Formula & Symmetry & System & Theory & Remark & Result & lab value \\
\hline
laffittite (AgHgAsS$_{3}$) & - & - & DFT (PBE) & - & a-axis length 6.794 Å; b 11.49 Å; cell parameter along the c axis 7.908 Å; theoretical density 5.627 g/cm3; average nearest-neighbor distance 2.372 Å; β (conventional cell) 113.6 ° & a = 6.643, c = 7.732 Å (X-ray diffraction, on the paper's own axes), density 6.11 g/cm³ (laffittite) \\
Hg$_{2}$AsI & R3m & on the lattice of Cd2AsI & DFT (PBEsol) & - & electronic DOS in a window of about ±0.2 eV centered on the Fermi energy 0.091 states/eV per atom & - \\
Ba$_{2}$SrTi$_{3}$O$_{9}$ & Cmmm & -1% biaxial strain in the (001) plane & DFT (PBEsol) & - & conduction-band effective mass 0.56 m₀ & - \\
TiTa5C6 & P-3m1 & - & PET-OMat-S (machine-learned potential) & - & E$_{form}$ -0.70 eV per atom & - \\
orthorhombic Sb$_{2}$Se$_{3}$ & Pnma & - & PBE+D3(BJ) & - & conduction-band effective mass 0.18 m₀ & electron mass 2.2 m_e \\
La2SSe2 & P-6m2 & -1% biaxial strain in the (10-10) plane & PET-OMat-S+D3(BJ) (machine-learned potential) & - & energy difference ΔE with respect to the unstrained lattice 1.493 meV per atom; half-trace of the in-plane stress tensor (compression negative) -0.715 GPa & - \\
L12-ordered CuAu$_{3}$ & - & - & WC & - & volume 15.8 Å^3/atom & volume 17.07 Å³/atom (diffraction) \\
SnTiC2 & R-3m & -3.6% biaxial strain in the (0001) plane & SCAN & - & calculated band gap E$_{g}$ 0.00 eV & - \\
Zn4GeSi3N8 & P-4 & - & MACE-MPA-0+D3(BJ) (machine-learned potential) & - & volume 10.6 Å^3/atom & - \\
NbTi2W3N6 & P3m1 & at 5 GPa & MACE-MPA-0 (machine-learned potential) & - & volume 10.0 Å^3/atom & - \\
Ti$_{3}$Ta$_{2}$Al$_{11}$ & P4mm & - & DFT (PBEsol) & - & volume 15.6 Å^3/atom & - \\
Ga3NAs2 & P3m1 & - & PET-OMat-S (machine-learned potential) & - & elastic constant C$_{44}$ 35.80 GPa; VRH Poisson's ratio 0.287; H$_{V}$ (empirical estimate) 5.383 GPa; isotropic aggregate V$_{P}$ 4.759 km s⁻¹; transverse sound velocity v$_{t}$ of the polycrystalline aggregate 2.601 km s⁻¹; Debye temperature from elastic constants 320.3 K & - \\
CrTiHfN3 & P3m1 & +1.2% uniaxial strain along [0001] & DFT (PBEsol) & - & net magnetization 0.00 Bohr magnetons per atom & - \\
AuScCl4 & C2/m & at 6 GPa & PBE+D3(BJ) & - & maximum distance from Cl to its first-shell neighbors 2.613 Å; volumetric strain -20.25 % & - \\
In$_{4}$NP$_{2}$Sb & P$\bar{4}$m2 & - & LAK & doubtful & electronic DOS in a window of about ±0.2 eV centered on the Fermi energy 0.017 states/eV per atom & - \\
IrPt2NiSi4 & Pm & +1.5% biaxial strain in the (100) plane & DFT (PBEsol) & - & volume 14.3 Å^3/atom & - \\
La$_{2}$YAl$_{3}$O$_{9}$ & Cmmm & at 3 GPa & PBE0@PBE & - & calculated smallest direct gap 6.002 eV & - \\
ordered SnS$_{1.75}$Se$_{0.25}$ & R3m & -0.8% biaxial strain in the (10-10) plane & DFT-LDA & doubtful & harmonic mean of the directional hole effective masses 0.732 m₀ & - \\
InAl$_{3}$P$_{2}$As$_{2}$ & P3m1 & on the lattice of GaAl3P2As2 & HSE06 hybrid DFT & - & calculated band gap E$_{g}$ 1.46 eV & - \\
RbCuO & I4/mmm & started as I4/m & MACE-MPA-0 (machine-learned potential) & - & E$_{form}$ -1.05 eV per atom & - \\
PbZr3O4F6 & Fm-3m & at 4 GPa & PET-OMAD-S (machine-learned potential) & - & volume 11.3 Å^3/atom & - \\
ordered Sn$_{0.5}$Si$_{0.5}$O$_{2}$ & F$\bar{4}$3m & - & SCAN & - & conduction-band effective mass 0.50 m₀ & - \\
NbWO$_{4}$ & Cmmm & - & r2SCAN meta-GGA & doubtful: it includes the strain energy of another functional's geometry & E$_{form}$ -2.35 eV per atom & - \\
CrPtAs & P$\bar{6}$2m & - & r2SCAN meta-GGA & doubtful: it includes the strain energy of another functional's geometry & E$_{form}$ -0.30 eV per atom & - \\